Calculated properties

Formula	Space group	System	lab value	Functional	Calculated widest DOS gap near the Fermi level E$_{F}$ [eV]	Calculated gap between the highest occupied and lowest unoccupied levels [eV]
4H-CSi	-	$\mathrm{V_{C}}^{0}$ center (site 1 of 2), calculated in a cell of 32 atoms	undoped CSi (4H, P63mc): band gap = 3.26 eV (300 K)	HSE06@PBE	1.428	0.347
Al$_{5}$InN$_{6}$	R3	$\mathrm{V_{N}}^{0}$ center (site 4 of 4), calculated in a cell of 24 atoms	-	DFT (LDA)	2.589	0.000
KLiMnO2	C2/m	neutral Li vacancy, 30-atom cell	-	RPBE	0.670	0.000
SiGe5N8	Pm	neutral Ge interstitial, 28-atom cell	-	hybrid DFT (HSE06)	2.110	1.456
In2Al2PAs3	R3m	-	-	DFT-PBE	0.551	0.551
Li$_{3}$O$_{4}$P	P-43n	$\mathrm{Hg_{Li}}$ center, 1 out of 12	undoped Li3O4P (γ, Pnma): band gap = 8.0 eV (single crystal)	RPBE	3.359	0.070
MgTiO3	-	N substituting for O in a sheet, 1 in 18	-	DFT-PBEsol	2.158	0.687
Se$_{5}$Te	P1	-	-	HSE06@PBE	1.292	1.292
MoWS4	P-6m2	under -1% of biaxial strain in the (0001) plane	unstrained MoWS4 (alloy, P63/mmc): band gap = 1.4 eV (photoluminescence at ambient conditions)	GFN1-xTB (tight binding)	1.310	1.310
rutile SnO2	P42/mnm	-	band gap = 3.5 eV (n-type electrode)	HSE06@PBE	2.426	2.426
O$_{2}$Si	I-4m2	-	O2Si (quartz, P3121): band gap = 9.0 eV (approximate)	AM05	6.534	6.534
HfZrO4	Pc	-	-	DFT-PBEsol	3.967	3.967
ordered In$_{0.5}$Al$_{0.5}$P	P3m1	-	In0.5Al0.5P (alloy, F-43m): smallest direct gap = 2.61 eV (film, 6e+17 carriers per cm³, p-type cladding layer in laser structure, photoreflectance)	B3LYP	2.813	2.813
ordered In$_{0.5}$Al$_{0.5}$Sb	R3m	$\mathrm{Hg_{Al}}$ center, 1 out of 7	-	DFT-PBE	0.394	0.000
Pb$_{4}$S$_{3}$SnTe$_{2}$	Cm	$\mathrm{V_{Pb}}^{0}$ center (site 1 of 4), calculated in a cell of 30 atoms	-	DFT (r2SCAN)	0.606	0.173
In2GaAlN4	P3m1	-	-	DFT-PBEsol	0.472	0.472